Formula; Space group; Case; Functional; Result; measured
HfSeS; P-3m1; +1.5% biaxial strain in the (0001) plane; r2SCAN+rVV10; lowest zone-center optical phonon frequency (negative if imaginary) 15.24 cm^-1; -
BaCl2 (barium chloride); Pnma, #62; (100) biaxial strain, ε = -2.25%; PBEsol; "lowest zone-center optical phonon frequency (negative if imaginary) 37.34 cm^-1; average ε_∞ 3.444; polarization-averaged long-wavelength refractive index 1.856"; unstrained BaCl2 (α, Pnma): refractive index = 1.73 (at 589 nm)
CuAu-ordered AlGaN2; -; -; PBEsol; "lowest zone-center optical phonon frequency (negative if imaginary) 251.5 cm^-1; average ε_∞ 5.186"; Al0.5Ga0.5N (alloy, P63mc): electronic permittivity = 4.4 (film, in the basal plane, infrared ellipsometry)
RuW; P4/mmm, #123; -; LDA; lowest zone-center optical phonon frequency (negative if imaginary) 149.9 cm^-1; -
Mo2Se3Te; P3m1; -3% biaxial strain in the (0001) plane, other dimensions held; PET-OMAD-S+D3(BJ) (machine-learned potential); lowest zone-center optical phonon frequency (negative if imaginary) 38.99 cm^-1; -
In4S5Se; C2, #5; -; PET-OMAD-S (machine-learned potential); lowest zone-center optical phonon frequency (negative if imaginary) 56.03 cm^-1; -
AgO (silver(II) oxide); P42/mmc, #131; -; LDA; lowest zone-center optical phonon frequency (negative if imaginary) 115.0 cm^-1; -
ZnHgTe2; P63mc, #186; -; PBE; lowest zone-center optical phonon frequency (negative if imaginary) 19.61 cm^-1; -